Simulation summary

SevenNet-l3i5 (machine-learned potential) run on CrV3 in P4/mmm, No. 123 finished: lowest optical phonon frequency at Γ (imaginary shown as negative) = 151.6 cm^-1
PET-OMAD-S (machine-learned potential) run on Ca4F4SeTe in Cmmm, No. 65, ε_biax = +1% in the (001) plane finished: lowest optical phonon frequency at Γ (imaginary shown as negative) = -26.85 cm^-1
optPBE-vdW run on w-BN in P63mc finished: lowest optical phonon frequency at Γ (imaginary shown as negative) = 473.8 cm^-1
HSE12s run on AgHf in P21/m, No. 11 finished: lowest optical phonon frequency at Γ (imaginary shown as negative) = 65.54 cm^-1
PET-MAD-S 1.6 (machine-learned potential) run on HfIr2Zn in P4/mmm finished: lowest optical phonon frequency at Γ (imaginary shown as negative) = 109.6 cm^-1
Stillinger-Weber (force field) run on Hg4Se2Te3Zn in R3m, No. 160, -3% biaxial strain in (11-20), no Poisson relaxation finished: lowest optical phonon frequency at Γ (imaginary shown as negative) = 23.54 cm^-1
HSE06 run on Au2Pd3Zr in Cmmm, No. 65 finished: lowest optical phonon frequency at Γ (imaginary shown as negative) = 83.18 cm^-1
PBEsol run on Br5ClCs2Li4 in I-42m, No. 121 finished: lowest optical phonon frequency at Γ (imaginary shown as negative) = 46.40 cm^-1
PBEsol run on chalcopyrite CuTe2Tl, -1.5% biaxial strain in (001), no Poisson relaxation finished: lowest optical phonon frequency at Γ (imaginary shown as negative) = 33.87 cm^-1
PBEsol run on LaNbO4 in I41/a, +1.6% biaxial strain in the (001) plane finished: lowest optical phonon frequency at Γ (imaginary shown as negative) = 90.78 cm^-1, mean electronic dielectric constant ε∞ = 4.743, direction-averaged n(0) = 2.178, refractive index difference ne − no = -0.061 [measured: unstrained LaNbO4 (fergusonite, C2/c): refractive index 2.187 (single crystal, greatest principal value)]
HSE06 run on Ba2BrClH2O2 in P3m1, No. 156 finished: lowest optical phonon frequency at Γ (imaginary shown as negative) = 25.13 cm^-1
PET-OMAD-S (machine-learned potential) run on chalcopyrite copper aluminum sulfide, ε_biax = -3% in the (110) plane finished: lowest optical phonon frequency at Γ (imaginary shown as negative) = 65.90 cm^-1
r2SCAN run on α-copper indium diselenide finished: lowest optical phonon frequency at Γ (imaginary shown as negative) = 57.93 cm^-1, orientation-averaged phonon thermal conductivity at 300 K = 7.418 W/(m·K), κph(300 K) perpendicular to the c axis = 7.465 W/(m·K), average κL at 300 K (isotopically pure) = 7.457 W/(m·K) [measured: thermal conductivity 5 W/(m K) (polycrystal, 295 K, less the electrons' part, laser flash), thermal conductivity 3.7 W/(m K) (chalcopyrite, 300 K)]
r2SCAN run on Co2NiSn4 in R-3m, No. 166, keeping the Co2AgSn4 lattice finished: lowest optical phonon frequency at Γ (imaginary shown as negative) = 79.86 cm^-1
PBEsol run on La2NiP2 in I4/mmm, +1.5% biaxial strain in the (100) plane finished: lowest optical phonon frequency at Γ (imaginary shown as negative) = 57.52 cm^-1
r2SCAN+D3(BJ) run on K2Na2O4Sn in C2/m, No. 12 finished: lowest optical phonon frequency at Γ (imaginary shown as negative) = 121.0 cm^-1, mean electronic dielectric constant ε∞ = 3.147, direction-averaged n(0) = 1.774
PET-OMat-S (machine-learned potential) run on Sc2Ni2Si in Immm finished: lowest optical phonon frequency at Γ (imaginary shown as negative) = 132.3 cm^-1
r2SCAN run on SSe4Sn2Te3Ti2 in P1, No. 1, [010]–[001] shear strain: +1.2% finished: lowest optical phonon frequency at Γ (imaginary shown as negative) = 31.58 cm^-1
r2SCAN run on La2NiO2 in I4/mmm, on the lattice of La2NiN2 finished: lowest optical phonon frequency at Γ (imaginary shown as negative) = 95.85 cm^-1
HSE06 run on BCl2KO3Zn2 in R32, No. 155, ε_biax = -0.75% in the (0001) plane finished: lowest optical phonon frequency at Γ (imaginary shown as negative) = 45.08 cm^-1
PBEsol run on Ga2InNSb2 in Imm2, No. 44 finished: lowest optical phonon frequency at Γ (imaginary shown as negative) = 51.38 cm^-1
LDA run on CoMo in P4/mmm, No. 123, ε_biax = +1% in the (001) plane finished: lowest optical phonon frequency at Γ (imaginary shown as negative) = 181.1 cm^-1
r2SCAN run on sodium selenate in I-42m, No. 121 finished: lowest optical phonon frequency at Γ (imaginary shown as negative) = 95.99 cm^-1, mean electronic dielectric constant ε∞ = 2.074, direction-averaged n(0) = 1.440, refractive index difference ne − no = 0.004 [measured: Na2SeO4 (Fddd): refractive index 1.534 (powder, at 589 nm, greatest principal value, grain immersion)]
SevenNet-0 (machine-learned potential) run on Sr2ZrTiO6 in C2/m finished: lowest optical phonon frequency at Γ (imaginary shown as negative) = 52.54 cm^-1
r2SCAN run on Bi2O2Sr2Te3 in C2/m, No. 12 finished: lowest optical phonon frequency at Γ (imaginary shown as negative) = 44.74 cm^-1, mean electronic dielectric constant ε∞ = 11.16, direction-averaged n(0) = 3.341
MACE-MPA-0 (machine-learned potential) run on AgBO2 in I-42d finished: lowest optical phonon frequency at Γ (imaginary shown as negative) = 108.1 cm^-1
HSE06 run on LaCuIrP2 in I-4m2 finished: lowest optical phonon frequency at Γ (imaginary shown as negative) = 73.17 cm^-1
r2SCAN+rVV10 run on Mo2TiS5Se in Cm finished: lowest optical phonon frequency at Γ (imaginary shown as negative) = 67.39 cm^-1
HISS run on AgO4Sr2 in I4/mmm, No. 139 finished: lowest optical phonon frequency at Γ (imaginary shown as negative) = 92.93 cm^-1
PBEsol run on InPt2Zn in Cmcm, No. 63 finished: lowest optical phonon frequency at Γ (imaginary shown as negative) = 31.82 cm^-1
r2SCAN run on AuCuSi2Sr in I-4m2, No. 119, -1.6% axial strain in the [001] direction finished: lowest optical phonon frequency at Γ (imaginary shown as negative) = 67.33 cm^-1
LDA run on AgAlIrNb in F-43m, No. 216 finished: lowest optical phonon frequency at Γ (imaginary shown as negative) = 97.00 cm^-1